{"compound": "Nb6CoZn6", "space_group": "#166", "method": "DFT-PBE", "volume [Å3/atom]": 15.6}
{"compound": "InGa2PAs2", "space_group": "#156", "system": "uniaxial [11-20] strain of +3%, laterally clamped", "method": "DFT-PBE", "energy relative to the unstrained structure [meV atom⁻¹]": 6.954, "uniaxial stress (tension positive) [GPa]": 2.967}
{"compound": "Ba2ZrTiO6", "space_group": "Amm2", "system": "+3.38% shear strain between [010] and [100]", "method": "DFT (LDA)", "remark": "doubtful", "harmonic mean of the directional hole effective masses [m_0]": 1.188}
{"compound": "WMoO6", "space_group": "P4/mmm", "method": "DFT-PBE", "volume [Å3/atom]": 13.9}
{"compound": "MgGa2C2", "space_group": "#187", "method": "DFT-PBEsol", "enthalpy of formation [eV/atom]": 0.80}
{"compound": "HfV2TiSi8", "space_group": "#8", "system": "+1% biaxial strain parallel to (001)", "method": "PW91", "DOS near E_F (about ±0.4 eV) [states/eV per atom]": 0.483}
{"compound": "CsCl-type LiAg", "method": "DFT-PBEsol", "remark": "doubtful", "Fermi-surface average of v_F [10⁵ m/s]": 10.11}
{"compound": "Co2NiSi6", "space_group": "#139", "method": "DFT-PBE", "remark": "without LO-TO splitting", "ω_max(Γ) [cm-1]": 398}
{"compound": "SrCu2N2", "space_group": "#10", "system": "+1.5% biaxial strain parallel to (010)", "method": "DFT-PBEsol", "d_max from N to its first coordination shell [Å]": 2.017, "ε_zz (z normal to the (010) plane) [%]": -0.760}
{"compound": "barium silicide", "space_group": "#191", "method": "WC", "DOS near E_F (about ±0.2 eV) [states/eV per atom]": 0.591, "Fermi-surface average of v_F [10⁵ m/s]": 5.485}
{"compound": "Ni2Cu3", "space_group": "C2/m", "system": "+1% biaxial strain in the (001) plane", "method": "DFT-PBEsol", "remark": "doubtful", "DOS near E_F (about ±0.2 eV) [states/eV per atom]": 0.761}
{"compound": "erniggliite (Tl2As2SnS6)", "system": "+2.4% biaxial strain parallel to (0001)", "method": "DFT-r2SCAN", "lattice constant a [Å]": 6.876, "c [Å]": 7.195, "ρ_calc [g/cm^3]": 4.902, "average nearest-neighbour interatomic distance [Å]": 2.481, "distance from sulfur to the closest atom in its first coordination shell [Å]": 2.266, "d_max from S to its first coordination shell [Å]": 2.266, "experiment": "unstrained Tl2As2SnS6 (P-3): a = 6.706 Å (single crystal, 293 K, single-crystal X-ray diffraction); unstrained Tl2As2SnS6 (erniggliite, P-3): density 5.24 g/cm³ (X-ray density)"}